Simulation summary

DFT-PBEsol gives ZrMoN2 (P63/mmc) (at 4 GPa) a unit cell dimension a of 2.941 Å, a cell parameter along the c axis of 11.46 Å, a density of 8.326 g/cm³, an average nearest-neighbor distance ⟨dNN⟩ of 2.197 Å and a mean bond length between the Zr site and its 6 nearest neighbours of 2.273 Å. DFT-PBEsol predicts that TaNb3C4 (Pmmm) (+3% uniaxial strain along [001], other dimensions held) has an electronic density of states near the Fermi level (within about 0.2 eV) of 0.346 states/eV per atom, a strain energy of 16.32 meV/atom and a uniaxial normal stress (compression negative) of 15.79 GPa. DFT-PBE gives EuTiO3 (Pm-3m) (remark: doubtful) an electronic density of states near the Fermi level (within about 0.2 eV) of 0.793 states/eV per atom and an electron spin polarization in an energy window around EF of 73.89 %. DFT-PBEsol gives Ta2O5 (Cmmm, #65) (biaxially strained by -2.4% in the (001) plane) a strain energy of 33.04 meV/atom and a mean biaxial stress (tension positive) of -16.53 GPa. r²SCAN+D3(BJ) predicts that Mo2S3Se (P3m1, #156) has a density of 5.499 g/cm³, an average nearest-neighbor distance ⟨dNN⟩ of 2.423 Å, a unit cell dimension a of 3.201 Å, a cell parameter along the c axis of 12.49 Å and a mean bond length between the Mo site and its 6 nearest neighbours of 2.432 Å. PET-OMAD-S (machine-learned potential) predicts that GeS2 (Pa-3, #205) (remark: doubtful: it includes the strain energy of another functional's geometry) has a relative energy vs. the P42/nmc polymorph of 283.7 meV/atom. DFT-PBEsol gives Ba2SrTi3O9 (Cmm2) (-3.6% biaxial strain in the (010) plane, other dimensions held) an average nearest-neighbor distance ⟨dNN⟩ of 2.082 Å, a smallest first-neighbour distance of oxygen of 1.926 Å and a maximum distance from O to its first-shell neighbors of 1.953 Å. Measurements on LiCuO (I4/mmm) find a volume of 11.50 Å³/atom (diffraction). MACE-MPA-0 (machine-learned potential) predicts that LiCuO (Cmme, #67) has a V/N of 13 A^3/atom.